crystal & space group & case & theory & remark & result & expt. \\
\hline
tetragonal AgCuCl₂ & P4̄m2, #115 & - & GFN1-xTB (tight binding) & doubtful: it relaxed to a cell whose proportions differ from the given one's by over 8% & volume per atom 23.8 Å³/atom & - \\
tetragonal Ni₃Pt₃Mn₂ & P4mm, #99 & - & vdW-DF-C09 & doubtful: it includes the strain energy of another functional's geometry & E_form -0.18 eV/atom & - \\
monoclinic ScLi₂AsS₄ & C2/m, #12 & - & GW (G₀W₀@PBE) & - & computed energy gap 2.31 eV & - \\
orthorhombic NiPd₂B₃ & Cmcm, #63 & uniaxial strain ∥ [010]: +3% & PBEsol & - & distance from boron to the furthest atom in its first coordination sphere 1.813 angstrom; average Poisson strain -1.138 % & - \\
Sn2CO2 & - & sheet, +1.5% biaxial strain in its plane & PBEsol & without LO-TO splitting & highest-frequency Γ mode without LO–TO splitting 662 1/cm & - \\
cubic OsMg₄N₄ & P4̄3m, #215 & - & PBEsol & doubtful & largest single-site spin moment (m_max) 0.966 Bohr magnetons & - \\
NbO₂ (niobium(IV) oxide) & - & 2D slab & PBEsol & - & DOS near E_F (about ±0.2 eV) 0.747 states/eV per atom & - \\
hexagonal Nb₅N₆ & P6₃/mcm, #193 & (112̄0)-plane biaxial strain: +3%, cell clamped out of plane & LDA & - & average nearest-neighbour interatomic distance 2.156 angstrom; smallest first-neighbour distance of niobium 2.145 angstrom; distance from niobium to the furthest atom in its first coordination sphere 2.214 angstrom & - \\
tetragonal Si₂P₂O & I4/mmm, #139 & - & PBE & - & E_form -0.67 eV/atom & - \\
trigonal elemental selenium & - & - & r²SCAN & doubtful: it relaxed to a cell whose proportions differ from the given one's by over 8% & modulus of rigidity (Hill average) 7.76 GPa; VRH Young's modulus 19.72 GPa; C11 13.57 GPa; C12 5.44 GPa; C13 13.98 GPa & shear modulus = 9.2 GPa (trigonal, isotropic value for single-crystal data), Young's modulus = 24 GPa, C11 = 18.6 GPa (trigonal, single crystal, 298 K), C12 = 7.1 GPa (hexagonal, single crystal, 300 K), C13 = 25.2 GPa (trigonal, single crystal, 298 K) \\
SnS2 & - & sheet, -1.6% uniaxial strain along a shortest lattice vector & WC & - & ionization potential (IP) 6.66 eV & - \\
trigonal Li₂SnF₆ (lithium hexafluorostannate) & P3̄1m, #162 & +1% strain along the [112̄0] axis, no transverse cell relaxation & r²SCAN & - & lowest q = 0 optical phonon frequency ν_opt (minus sign if imaginary) 176.0 1/cm; direction-averaged optical dielectric constant 2.164; static refractive index n(0) averaged over directions 1.471 & - \\
monoclinic Ga₂BaAs₂ & P2₁/c, #14 & - & PET-OMat-S (machine-learned potential) & - & volume per atom 26.9 Å³/atom & volume = 25.62 Å³/atom (200 K, diffraction) \\
Cu3Zn2Al5 & Cm & -1.2% uniaxial strain along [001] & PBEsol & - & volume per atom 14.5 Å³/atom & - \\
orthorhombic ordered Sn₀.₅Ge₀.₅O₂ & Cmmm, #65 & - & PBE & - & volume per atom 11.3 Å³/atom & - \\
Sn2Si4C3Ge3 & P3m1 & - & rev-vdW-DF2 & - & DOS near E_F (about ±0.4 eV) 0.266 states/eV per atom & - \\
hexagonal Ni₂HfSb & P6₃/mmc, #194 & - & LDA & - & DOS near E_F (about ±0.2 eV) 0.694 states/eV per atom & - \\
tetragonal PtSe & P4₂/mmc, #131 & - & r²SCAN & without LO-TO splitting & highest-frequency Γ mode without LO–TO splitting 286 1/cm & - \\
orthorhombic CuFeY & Imma, #74 & +2% biaxial strain parallel to (001) & PBE & - & net magnetic moment μ 0.46 μ_B/atom & - \\
γ-trigermanium tetranitride & - & -0.75% biaxial strain parallel to (001) & PBEsol & - & E(ε) − E(0) 1.467 meV atom⁻¹; mean in-plane stress (negative in compression) -3.108 GPa & - \\
hexagonal Sn₂Fe₃Mn₃ & P6̄m2, #187 & - & vdW-DF-C09 & - & computed energy gap 0.00 eV & - \\
trigonal ordered Hg₀.₂₅Zn₀.₇₅S & P3m1, #156 & -0.75% biaxial strain parallel to (0001) & PBEsol & - & m_e* 0.11 mₑ & - \\
VNbC2 & P4/mmm & on the lattice of TaNbC2 & PET-MAD-S 1.6 (machine-learned potential) & - & modulus of rigidity (Hill average) 126.2 GPa; VRH Young's modulus 320.0 GPa; C11 391.1 GPa; C12 173.9 GPa; C13 120.2 GPa; C33 461.8 GPa & - \\
orthorhombic Cu₂CsBr₃ & Cmcm, #63 & uniaxial strain ∥ [010]: +1% & GLLB-SC & - & m_e* 0.41 mₑ & - \\
hexagonal AlScBi₂O₆ & P6̄m2, #187 & - & AM05 & - & m_e* 0.29 mₑ & - \\
rhombohedral Sb₃AsSe₃ & R3m, #160 & - & r²SCAN & without LO-TO splitting & highest-frequency Γ mode without LO–TO splitting 239 1/cm & - \\
monoclinic Pt₅RuGeSi₅ & Pm, #6 & - & PBE & - & crystal density 12.03 g/cc; average nearest-neighbour interatomic distance 2.454 angstrom; a-axis lattice constant 6.083 angstrom; b-axis length 3.469 angstrom; lattice constant c 8.448 angstrom; angle between the a and c axes of the conventional cell 93.41 ° & - \\
tetragonal Ru₃TaTi₂ & P4/mmm, #123 & - & PBEsol & - & free-carrier plasma energy averaged over all directions 4.183 eV; ħω_p,ab 4.407 eV; Drude plasma energy ħω_p along the c axis 3.695 eV; direction-averaged resistivity scaling figure of merit (ρ_0λ) 13.73 10⁻¹⁶ Ω m²; bulk resistivity × MFP, basal plane 12.86 10⁻¹⁶ Ω m²; ρλ product along [001] 15.89 10⁻¹⁶ Ω m² & - \\
MoTe₂ (molybdenum(IV) telluride) & - & 2D slab, -0.8% in-plane uniaxial strain perpendicular to the shortest lattice vector & PBEsol & - & harmonic average of the effective mass of holes over crystal directions 0.704 mₑ; E(ε) − E(0) 0.672 meV atom⁻¹; 2D uniaxial stress σ (positive in tension) -0.718 N/m & - \\
rhombohedral Zr₂CN & R3̄m, #166 & - & LDA & - & E_form -1.75 eV/atom & - \\
α-Zn3P2 & P42/nmc & +1.5% biaxial strain in the (100) plane & r²SCAN & - & computed minimum direct band gap 0.578 eV & unstrained Zn3P2 (tetragonal, P42/nmc): band gap = 1.5 eV (direct) \\
tetragonal ReYSi & P4/nmm, #129 & - & RPBE & - & DOS near E_F (about ±0.2 eV) 0.810 states/eV per atom & - \\